{"formula": "tetragonal As4CdMgSi2", "sg": "#82", "xc": "DFT (PBEsol)", "formation energy [eV per atom]": -0.20}
{"formula": "NaTiWO4", "sg": "P3m1", "case": "sheet, 1 layer", "xc": "hybrid DFT (HSE06)", "magnetic moment [μB per atom]": 0.11}
{"formula": "monoclinic Al4As2InP3", "sg": "#8", "xc": "PBE+D3(BJ)", "remark": "doubtful", "electron effective mass [electron masses]": 0.35}
{"formula": "r-BN", "case": "ultrathin sheet, 1L", "xc": "DFT-LDA", "electron effective mass [electron masses]": 0.92}
{"formula": "Ga4P3N", "sg": "P-43m", "case": "neutral F interstitial, 32-atom cell, from the pure elements", "xc": "DFT (PBE)", "formation energy [eV]": -1.22}
{"formula": "Nb4C2PS", "sg": "P-6m2", "case": "(11-20) surface, 8.3 Å film", "xc": "DFT (r2SCAN)", "remark": "doubtful: it includes the strain energy of another functional's geometry", "surface energy [J/m²]": 2.29}
{"formula": "tetragonal AgInTe2", "sg": "#122", "xc": "DFT (PBEsol)", "bulk modulus [GPa]": 44, "experimental value": "bulk modulus 34.01 GPa (powder)"}
{"formula": "trigonal HfMoN4Ti2", "sg": "#156", "case": "Nb dopant on a Hf site, site fraction 1/4", "xc": "optB88-vdW", "density of states within about 0.4 eV of the Fermi level [states/eV per atom]": 0.501}
{"formula": "monoclinic Al3Ga3P4Sb2", "sg": "#8", "xc": "PET-OMAD-S (machine-learned potential)", "shear modulus (Hill average) [GPa]": 37.90, "Young's modulus (Hill average) [GPa]": 96.05, "highest zone-centre vibration of the computed cell [cm⁻¹]": 425.6, "energy of mixing from GaAlP2 and GaAlSb2 in the Cm structure [meV/atom]": 24.33, "Poisson's ratio (Hill average)": 0.267, "Vickers hardness (empirical estimate) [GPa]": 5.723}
{"formula": "vacancy-ordered double perovskite Cs2SnCl6", "sg": "Fm-3m", "case": "(110) surface, 7.3 Å film", "xc": "DFT (PBEsol)", "surface energy [J/m²]": 0.09}
{"formula": "trigonal As2Ge2Te5", "sg": "#164", "case": "B dopant on a Ge site, site fraction 1/8", "xc": "optB88-vdW", "remark": "doubtful: the moment doesn't fit the electron count, so bands are partly filled on this k-mesh", "net spin moment of the cell [μB]": 0.692, "largest spin moment on one atom [μB]": 0.126}
{"formula": "orthorhombic Ag2Al2Cu(001) surface", "sg": "#71", "case": "film thickness 13.6 Å", "xc": "AM05", "work function [eV]": 4.01}